When K2PtTe2 (Cmc21, No. 36) is calculated with r2SCAN+D3(BJ)-ATM (remark: without LO-TO splitting), the highest phonon wavenumber at q = 0 (without LO–TO splitting) is 182 1/cm. When Sn2S2SeTe (P3m1, No. 156) ([1-100] axis strained uniaxially by +1%) is calculated with HSE06+D3(BJ), the theoretical Eg is 0.00 eV. When RuCu2 (Immm, No. 71) (with the lattice vectors of AgCu2) is calculated with PBEsol, the theoretical Eg is 0.00 eV. We ran r2SCAN+D3(BJ) on B2AsP (Cm) (remark: doubtful: it includes the strain energy of another functional's geometry) and found that its excess enthalpy over a mechanical mixture of P63mc BP and P63mc BAs is 15.98 meV atom⁻¹. When PtAu2Al (I-4m2) is calculated with EAM (force field) (remark: without LO-TO splitting), the highest phonon wavenumber at q = 0 (without LO–TO splitting) is 241 1/cm. When In2Al2PAs3 (Cm, No. 8) is calculated with r2SCAN, the theoretical Eg is 1.20 eV. When BeS (P4/nmm, No. 129) is calculated with HSE06+D3(BJ), the theoretical minimum direct band gap is 4.211 eV. When Ga4AsSb3 (Pmm2, No. 25) (with the lattice vectors of In4AsSb3) is calculated with PET-OMat-S (machine-learned potential), the frequency of the lowest Γ-point optical mode (negative values denote imaginary frequencies) is 54.16 1/cm. When TaAl3 (Pm-3m) is calculated with GW (G0W0@PBEsol), the theoretical Eg is 0.00 eV. Measurements on TaAl3 (I4/mmm) find a band gap of 0 eV (metallic, no gap). When Ca2SSe (R-3m, No. 166) (+1.5% [0001] uniaxial strain, lateral dimensions fixed) is calculated with DD-PBE0, the theoretical minimum direct band gap is 4.221 eV. We ran PBEsol on wurtzite BP ([0001] axis strained uniaxially by +0.8%) (remark: without LO-TO splitting) and found that its highest phonon wavenumber at q = 0 (without LO–TO splitting) is 805 1/cm. Experiment gives unstrained BP (zinc blende, F-43m) a highest zone-centre phonon of 794 cm⁻¹ (300 K, Raman scattering). When Ga4AlPAs4 (R3m, No. 160) ((0001)-plane biaxial strain: -1.5%) is calculated with LDA, the theoretical Eg is 0.65 eV. When Cu3Si (P63/mmc, No. 194) is calculated with PBEsol, the formation energy is -0.11 eV/atom. As measured, Cu3Si (phase not stated) has a formation enthalpy of -13.6 kJ/mol. When TaNb2Cr2Mo (Cmmm) (+2.4% biaxial strain in the (010) plane) is calculated with TM, the cell volume per atom is 15.6 A^3/atom. When ZrPd2Zn3 (P4mm) (on the lattice of TiPd2Zn3) is calculated with MACE-MPA-0 (machine-learned potential), the frequency of the lowest Γ-point optical mode (negative values denote imaginary frequencies) is 83.60 1/cm. We ran PBEsol on In5AlSb6 (Pmm2, No. 25) and found that its elastic-constant Debye temperature TD is 203.7 K. When CaZnSi2N4 (I-4, No. 82) is calculated with PBEsol, the electron band mass is 0.34 m0. When YSc2AlN4 (Cmmm, No. 65) (+3.6% (010) biaxial strain, out-of-plane dimension fixed) is calculated with HSE06, the theoretical minimum direct band gap is 1.365 eV. When ZnAl2SeTe3 (P1, No. 1) is calculated with HSE06, the theoretical Eg is 2.46 eV. We ran HSE06+D3(BJ) on N (C2/c) (+1% uniaxial strain along [001]) and found that its theoretical minimum direct band gap is 9.687 eV. Measurements on N2 (Pa-3) find an optical gap of 8.5 eV (film, 6 K, VUV absorption). We ran PBEsol on CaIn2S3O (Cm, No. 8) (remark: doubtful) and found that its hole effective mass (harmonic mean over directions) is 0.641 m0. When SrCaAu2Ga2 (P-3m1, No. 164) ([1-100] axis strained uniaxially by +0.75%) is calculated with mBEEF, the D(E) averaged from about 0.2 eV below to about 0.2 eV above EF is 0.562 states/eV per atom and the uniaxial stress (+ tensile, − compressive) is 1.285 GPa. We ran r2SCAN+D3(BJ)-ATM on Cs3RbBr3I (Amm2, No. 38) (remark: doubtful: it includes the strain energy of another functional's geometry) and found that its excess enthalpy over a mechanical mixture of Cmmm Rb4Br3I and Cmmm Cs4Br3I is 2.295 meV atom⁻¹. We ran HSE06 on Ca3AlN3 (P4/mmm) and found that its single-crystal elastic constant C33 is 152.3 GPa, its single-crystal elastic constant C44 is 26.17 GPa, its Hill-averaged Poisson ratio is 0.293, its longitudinal acoustic velocity (polycrystalline average) is 6.886 km/s, its transverse sound velocity vt of the polycrystalline aggregate is 3.728 km/s and its elastic-constant Debye temperature TD is 488.5 K. We ran PBEsol on Sr2Ga3Al (Cm, No. 8) and found that its D(E) averaged from about 0.2 eV below to about 0.2 eV above EF is 0.244 states/eV per atom, its Hill shear modulus is 36.71 GPa, its Hill-averaged Young's modulus is 87.72 GPa, its orientationally averaged unscreened plasma frequency is 2.750 eV, its ρ0λ averaged over transport directions is 41.24 10⁻¹⁶ Ω m² and its Hill-averaged Poisson ratio is 0.195. When ZrRhBi (F-43m) (+2% biaxial strain in the (001) plane) is calculated with MACE-MPA-0+D3(BJ) (machine-learned potential), the elastic strain energy is 11.85 meV atom⁻¹ and the avg. in-plane stress (+ = tension) is 4.313 GPa. When NaAsS2 (R-3m, No. 166) (with the lattice vectors of NaAsSe2) is calculated with PBEsol, the mean nearest-neighbour distance is 2.746 angstrom and the average nearest-neighbor distance at the 6-coordinate S site is 2.846 angstrom. We ran SOGGA11 on CaO2 (C2/c, No. 15) ([010] axis strained uniaxially by +3%) and found that its orientationally averaged electronic relative permittivity εr,∞ is 3.224 and its mean long-wavelength refractive index is 1.796. Experimentally, unstrained CaO2 (tetragonal, I4/mmm) has a refractive index of 1.895 (at 589 nm). We ran optB88-vdW on RbBa2TaO5 (Immm, No. 71) (remark: doubtful) and found that its hole effective mass (harmonic mean over directions) is 3.304 m0. We ran PBEsol on ScInN2 (P2/m) and found that its formation energy is -0.94 eV/atom. When In3BiTe4 (I4/mmm, No. 139) is calculated with PET-OMat-S (machine-learned potential), the bulk modulus B is 33 GPa. When SrNi2In2 (I4/mmm, No. 139) is calculated with PET-OMat-S (machine-learned potential) (remark: without LO-TO splitting), the highest phonon wavenumber at q = 0 (without LO–TO splitting) is 218 1/cm.